Calculated properties

Formula & Space group & Case & Theory & Remark & Result & observed \\
\hline
P$_{4}$O$_{6}$ (phosphorus trioxide) & Fd-3m, no. 227 & no spin & r²SCAN & - & ΔE$_{f}$ -1.60 eV per atom & P4O6 (P21/m): formation enthalpy = -1640 kJ/mol (298 K, relative to white phosphorus) \\
PtBe7Sn8As16 & I-4 & - & r2SCANh & - & maximum local magnetic moment 0.15 μ_B; spontaneous magnetization 0.01 T & - \\
alpha-aluminum oxyhydroxide & - & - & r²SCAN & - & density ρ 3.38 g cm⁻³; formation energy with respect to competing phases -21 meV/atom; cohesive energy 5.40 eV per atom & density = 3.44 g/cm³ (diaspore, printed as specific gravity) \\
(001)-oriented TcZn8Si7Sb16 surface & I-4 & - & PBEsol & - & E$_{surf}$ 0.70 J/m² & - \\
Ca$_{3}$CePt$_{4}$ (100) & I4/mmm, no. 139 & - & RPBE & - & hydrogen adsorption energy calculated with the RPBE functional -0.02 eV & - \\
spinel MnRh$_{2}$O$_{4}$ & - & - & HSE06 & - & ΔE$_{f}$ -1.28 eV per atom & - \\
Y$_{2}$CoC & Immm, no. 71 & - & r²SCAN & - & ΔE$_{f}$ -0.30 eV per atom & - \\
Mg$_{8}$PdAl$_{15}$O$_{32}$ & R-3m, no. 166 & - & HSE06 & - & calculated E$_{g}$ 2.17 eV & - \\
C15 ZrW$_{2}$ & - & - & r²SCAN & - & ΔE$_{f}$ -0.14 eV per atom & - \\
NaSCN (sodium thiocyanate) & Pnma, no. 62 & - & r²SCAN & - & bulk modulus 17 GPa & - \\
ZrGeO$_{4}$ (zirconium germanate) & I4$_{1}$/amd, no. 141 & - & HSE06 & - & calculated smallest direct gap 6.37 eV; calculated band gap including spin-orbit coupling 6.37 eV; density ρ 5.39 g cm⁻³; formation energy with respect to competing phases 11 meV/atom & - \\
La$_{2}$N (0001) & R-3m, no. 166 & - & r²SCAN & - & E$_{surf}$ 0.60 J/m² & - \\
Ti$_{7}$Co$_{16}$Ge$_{8}$Bi & Fm-3m, no. 225 & - & r²SCAN & - & ΔE$_{f}$ -0.34 eV per atom & - \\
KAgBiCl5 & C2/c & - & HSEsol & - & ΔE$_{f}$ -1.20 eV per atom & - \\
V$_{5}$Ga$_{2}$C$_{3}$ & R-3m, no. 166 & - & LDA & - & shear modulus of elasticity 152 GPa; Young's modulus of elasticity 371 GPa & - \\
HfCrCo & Amm2 & - & r²SCAN & - & maximum local magnetic moment 2.26 μ_B; spontaneous magnetization 0.56 T; absolute DOS spin polarization at E$_{F}$ 2 % & - \\
CdMnTeO$_{6}$ & P312, no. 149 & - & r2SCAN+U & - & atomic volume 11.9 A^3/atom & - \\
beta-NbPt$_{3}$ & - & - & r²SCAN & - & shear modulus of elasticity 107 GPa; Young's modulus of elasticity 284 GPa & - \\
Y$_{2}$Si$_{2}$O$_{7}$ (yttrium disilicate) & P2$_{1}$/m, no. 11 & C interstitial defect (C$_{\mathrm{i}}$) & the study of a defect (r2SCAN, against HSE06's band edges) & - & formation energy of the defect with the Fermi level at mid-gap, under growth conditions that favour it 5.60 eV; midgap interstitial formation energy E$_{form}$ relative to the elemental phase 5.60 eV & - \\
Mg2Al2S5 & P-3m1 & - & optB86b-vdW & - & ΔE$_{f}$ -1.33 eV per atom & - \\
SrGe$_{4}$O$_{9}$ & P321, no. 150 & - & HSEsol & - & atomic volume 12.4 A^3/atom & volume = 12.60 Å³/atom (293 K, diffraction) \\
YNi$_{6}$Si$_{4}$ (20-21) & P-6m2, no. 187 & no spin & r²SCAN & - & E$_{surf}$ 1.71 J/m² & - \\
CuTaS$_{3}$ & Pnma, no. 62 & - & r²SCAN & - & atomic volume 19.9 A^3/atom & volume = 19.80 Å³/atom (diffraction) \\
pyrochlore dysprosium stannate & - & - & HSE06 & 4f levels left out & calculated E$_{g}$ 4.53 eV & - \\